Simulation summary

compound  space group  system  expt.  functional  calculated band gap [eV]
tetragonal Zr2N  I41/amd, #141  -  -  LAK  0.0
LiKAl2S4  I-4  -  -  DSH  5.6
monoclinic Al2B2PAs3  Cm, #8  -  -  HISS  1.5
trigonal Li2BaS2  P-3m1, #164  -  -  HSE06  3.7
AlYPd2  P4/mmm  on the lattice of MgYPd2  -  HSE06  0.0
monoclinic Mg2CdTeSe2  Cc, #9  -  -  HSE06  2.6
wolframite-type ScTaO4  -  -1% uniaxial strain parallel to [100]  -  revPBE0+SOC  6.6
tetragonal B3N2P  I-4m2, #119  -2.4% uniaxial strain parallel to [110]  -  r2SCANh  1.7
La2Ru2GeSi  P4mm  -  -  MS-PBEl  0.0
marcasite-type RuSb2  -  -  band gap 0.3 eV (powder, 300 K, thermal activation of conductivity)  HSE06  0.5
tetragonal MgZnO2  P4/nmm, #129  superlattice with 2/2 periodicity  Mg0.5Zn0.5O (alloy): band gap 4.5 eV (film, metastable solid solution)  LDA  2.0
monoclinic La3Pt6Cu2Au  C2/m, #12  -  -  HSE06  0.0
cubic Ba2ZnWO6  Fm-3m, #225  -  -  r2SCAN+SOC  3.4
tetragonal Zn2STe  P-4m2, #115  -0.8% uniaxial strain parallel to [001]  unstrained ZnS0.5Te0.5 (alloy): band gap 2.36 eV  MN12-L  1.2
tetragonal Ca3AlO4F  I4/mcm, #140  same cell size and shape as Sr3AlO4F  -  HSE06  5.0
rhombohedral ZrSn2S6  R-3, #148  -  -  vdW-DF3-opt2  0.3
trigonal TaNbCSn  P-3m1, #164  -  -  OFR2  0.0
tetragonal Cd2AsAt  I-42d, #122  -  -  r2SCAN-L  0.5
hexagonal NaBrF2  P63/mmc, #194  under an applied pressure of 12 GPa  -  evGW0@PBEsol  4.5
trigonal Na3ClBr2  P-3m1, #164  under an applied pressure of 0.5 GPa  -  LDA  4.2
2H-YCuO2  P63/mmc, #194  +1.6% biaxial strain parallel to (10-10), zero out-of-plane strain  unstrained YCuO2 (phase not stated): optical gap 3.5 eV  HSE06  4.0
trigonal InGaPSb  P3m1, #156  (0001)-plane biaxial strain: -1%  -  r2SCAN  0.0
trigonal W3S2Se4  P3m1, #156  -  -  HLE17  0.0
galena (PbS)  Fm-3m, #225  (111)-plane biaxial strain: +2%  unstrained PbS (cubic, Fm-3m): band gap 0.41 eV (298 K)  mTASK  1.2
rhombohedral PbCdSe2  R-3m, #166  -  -  evGW0@r2SCAN  0.9
hexagonal BaSr5O6  P-62m, #189  -  -  mBEEF  3.6
orthorhombic TiW2Pt  Ama2, #40  -  -  HSE06  0.0
tetragonal BaO2  I4/mmm  +2.4% shear strain between [001] and [110]  -  HSE06  3.8
tetragonal Co2ZrGe2  I4/mmm, #139  -  -  HSE06  0.0
trigonal IrTeI  P3m1, #156  -  -  r2SCAN0  2.1
hexagonal In2TeSeH2  P-6m2, #187  -  -  HSE06  0.0
orthorhombic WRhO4  Cmmm, #65  same cell size and shape as WCrO4  -  optB88-vdW  0.0